According to AM05, ordered Hg0.5Mg0.5S in P3m1 (+2% [0001] uniaxial strain) has a theoretical lowest direct band-gap energy E_dir of 0.710 eV. At the PBE+D3 level, LuAl3O6 (lutetium aluminum oxide) in R3 ((11-20) biaxial strain, ε∥ = +2.25%, ε⊥ = 0) shows a theoretical lowest direct band-gap energy E_dir of 4.583 eV. According to r2SCAN+rVV10, In4TeSe2S in P3m1 has a theoretical lowest direct band-gap energy E_dir of 0.724 eV. According to DFT (PBEsol), ordered Zr0.25Ti0.75O2 in C222 has a theoretical lowest direct band-gap energy E_dir of 2.219 eV. At the DFT (PBE) level, ordered WS1.5Te0.5 in P3m1 shows a theoretical lowest direct band-gap energy E_dir of 0.968 eV. At the PBE+SOC level, CuAu-ordered GaP0.5As0.5 (+0.5% (001) biaxial strain) shows a theoretical lowest direct band-gap energy E_dir of 0.756 eV. Experimentally, GaP0.5As0.5 (alloy, F-43m) has a smallest direct gap of 2.04 eV (polycrystal, 1e+17 carriers per cm³, 300 K, electroreflectance). According to HSE06+D3(BJ), Nb2O5 (niobium oxide) in Pmmn has a theoretical lowest direct band-gap energy E_dir of 4.506 eV. Experimentally, Nb2O5 (orthorhombic, Pbam) has a band gap of 3.5 eV. At the optB88-vdW level, 2H-WSe2 (under 3 GPa) shows a theoretical lowest direct band-gap energy E_dir of 1.519 eV. When WSe2 (P63/mmc) at ambient pressure is measured, the smallest direct gap is 1.69 eV (0 K, reflectance of the A exciton). According to HSE06 hybrid DFT, Zn2Cd2HgSe5 in P3m1 has a theoretical lowest direct band-gap energy E_dir of 0.929 eV. At the GW (G0W0 from PBEsol) level, marcasite FeS2 in Pnnm (+2% biaxial strain in the (001) plane) (remark: doubtful: the step to a band edge, which was taken from another method's bands, may not hold here) shows a theoretical lowest direct band-gap energy E_dir of 1.247 eV. According to HSE06@PBE, K4ZnBiAs (potassium zinc bismuth arsenide) in R3m (+0.5% (10-10) biaxial strain) has a theoretical lowest direct band-gap energy E_dir of 0.963 eV. According to RPBE, MgGeZn2O4 in Pm has a theoretical lowest direct band-gap energy E_dir of 2.092 eV. According to PW91, TeMoO6 in P4mm has a theoretical lowest direct band-gap energy E_dir of 1.342 eV. According to PBE0@PBE, MgCd2S3 (magnesium cadmium sulfide) in Imm2 (with the lattice vectors of MgCd2Se3) has a theoretical lowest direct band-gap energy E_dir of 2.995 eV. At the PBE+U level, BaPbSn2O6 (barium lead tin oxide) in I4mm shows a theoretical lowest direct band-gap energy E_dir of 0.848 eV. At the WC level, YScAl2O6 in I-42m shows a theoretical lowest direct band-gap energy E_dir of 3.016 eV. At the HSE06@PBE level, Ta2Mo2O11 (tantalum molybdenum oxide) in R-3m (+2.25% [11-20] uniaxial strain) shows a theoretical lowest direct band-gap energy E_dir of 4.334 eV. According to DFT-LDA, Sn4S5Se3 in Cm (Cm order with 54% unlike pairs) has a theoretical lowest direct band-gap energy E_dir of 0.668 eV. As measured, SnS1.25Se0.75 (alloy, P-3m1) has an optical gap of 1.71 eV (300 K, piezoreflectance). According to WC, ScH2F in P4/mmm (with the lattice vectors of InH2F) has a theoretical lowest direct band-gap energy E_dir of 1.973 eV. According to DFT (PBE), BaSrTi2O6 (barium strontium titanium oxide) in R3m has a theoretical lowest direct band-gap energy E_dir of 2.411 eV. As measured, BaSrTi2O6 (alloy, Pm-3m) has a smallest direct gap of 3.96 eV (film, optical transmittance). At the r2SCAN meta-GGA level, InGaO3 II shows a theoretical lowest direct band-gap energy E_dir of 2.410 eV. As measured, InGaO3 (β-Ga2O3 type, C2/m) has a band gap of 3.3 eV (approximate). According to DFT (PBE), ScBiAl2O6 (scandium bismuth aluminum oxide) in R3 has a theoretical lowest direct band-gap energy E_dir of 3.073 eV. At the AM05 level, InGa3PAs3 in Pm (-2.25% [010] uniaxial strain) (remark: doubtful: the gap is so narrow that the bands may be crossed or inverted) shows a theoretical lowest direct band-gap energy E_dir of 0.065 eV. At the HSEsol level, TlSe-type TlS (under 4 GPa) shows a theoretical lowest direct band-gap energy E_dir of 1.166 eV. In experiments on TlS (TlS II, α-NaFeO2 type, R-3m), the optical gap is 1.0 eV (298 K, high-pressure phase retained at ambient pressure, uncertainty 0.1 eV, optical absorption). At the revPBE+D3(BJ) level, stannite-type Cu2ZnSnS4 (+0.8% [001] uniaxial strain) shows a theoretical lowest direct band-gap energy E_dir of 0.167 eV. According to HSE06@PBE, W2MoO9 in Cmmm has a theoretical lowest direct band-gap energy E_dir of 2.631 eV. At the HSE06@PBE level, Cs2AuAlCl6 (cesium gold aluminum chloride) in Pmn2_1 (under 4 GPa) shows a theoretical lowest direct band-gap energy E_dir of 3.318 eV. According to DFT (PBEsol), In5ScN6 (indium scandium nitride) in R3 has a theoretical lowest direct band-gap energy E_dir of 0.600 eV. According to SCAN, a sheet of HfSe2 has a theoretical lowest direct band-gap energy E_dir of 1.769 eV. According to PBE0@PBE, K2Be2AsSb in P-6m2 has a theoretical lowest direct band-gap energy E_dir of 1.975 eV. According to GFN1-xTB (tight binding), 4H-SiC in P63mc (-1.6% biaxial strain in the (0001) plane) has a theoretical lowest direct band-gap energy E_dir of 3.074 eV. Experiment gives unstrained SiC (3C, F-43m) a smallest direct gap of 5.8 eV (X5v-X1c critical point transition, assigned with band calculation, reflectivity). According to PBE+D3(BJ), ordered Ga0.75Al0.25P in R3m has a theoretical lowest direct band-gap energy E_dir of 1.643 eV.